DFT results

At the DFT-PBE level, ordered CsCl0.25Br0.75 (space group Cmmm) ((001) biaxial strain, ε = -1%) shows a calculated energy gap of 4.42 eV.
At the r²SCAN+D3(BJ) level, NbTiReWS8 (space group Pmm2) shows a ΔE_f of -1.01 eV/atom.
According to PBEsol0, CrVO4-type PVO4 (space group Cmcm) (remark: not the ground state) has a net magnetic moment μ of 0.33 Bohr magnetons per atom.
At the PET-MAD-S 1.6 (machine-learned potential) level, GaAlBN3 (space group P3m1) (7.5 GPa) shows an average volume per atom of 9.0 Å³/atom.
According to PET-OMAD-S (machine-learned potential), ordered RuGe0.25Si0.75 (space group R3) ((0001) biaxial strain, ε = +1%) (remark: without LO-TO splitting) has a maximum zone-center phonon frequency (no LO-TO splitting) of 415 cm-1.
At the DFT-PBE level, HfTa2Si6 (space group C222) ((010) biaxial strain, ε = +2.4%) shows a distance from silicon to the furthest atom in its first coordination sphere of 3.421 Å and a strain along the (010) plane normal of -0.781 %.
According to PET-OMat-S (machine-learned potential), B1 carborundum has a structural energy difference relative to the P3m1 form of 752.6 meV per atom.
According to DFT-PBE, MoZrC2 (space group P6_3mc) (6 GPa) (remark: doubtful) has a DOS(E_F) of 0.571 states/eV per atom.
According to HSE03, a two-dimensional structure of SnGePCl has an IP of 5.68 eV.
At the PET-MAD-S 1.6 (machine-learned potential) level, Pb3SiS8 (space group R-3m) ((0001) biaxial strain, ε = +1.6%) shows a strain energy of 2.419 meV per atom and a mean in-plane stress σ_∥ (positive = tensile) of 0.977 GPa.
According to DFT-PBE, ZrCr2N3 (space group I4/mmm) (remark: not the ground state) has a near-Fermi-level density of states (DOS, window half-width ≈ 0.2 eV) of 0.262 states/eV per atom, a spin polarization near E_F of 9.74 % and a largest atomic spin magnetic moment of 2.910 μ_B.
According to DFT-PBEsol, delta′-dititanium nitride (space group I4_1/amd) has an average volume per atom of 12.4 Å³/atom. In experiments on it, the volume is 12.58 Å³/atom (diffraction).
According to SevenNet-l3i5 (machine-learned potential), LaScO3 (space group P3m1) has a ΔE_f of -3.34 eV/atom.
At the DFT (LDA) level, ordered W0.125Mo0.875 (space group P2/m) ((100) biaxial strain, ε = -2.4%) shows an a-axis lattice constant of 2.773 Å, a lattice parameter b of 8.614 Å, a c-axis length of 5.051 Å, a volumetric mass density of 11.95 g/cm³, an average nearest-neighbor distance ⟨d_NN⟩ of 2.645 Å and a minimum distance from W to its nearest neighbors of 2.654 Å.
At the DFT (LDA) level, In3Ga2AlP6 (space group Cm) (+2.25% biaxial (001) strain at constant perpendicular cell length) shows a m_e* of 0.08 m_e.
According to DFT-PBEsol, Fe4Co3Pt (space group Cmmm) (-2% uniaxial deformation along [010]) has a near-Fermi-level density of states (DOS, window half-width ≈ 0.2 eV) of 0.926 states/eV per atom, a spin polarization near E_F of -56.52 %, a largest atomic spin magnetic moment of 2.695 μ_B, a strain energy of 2.088 meV per atom and an axial stress under uniaxial loading (tensile positive) of -2.731 GPa.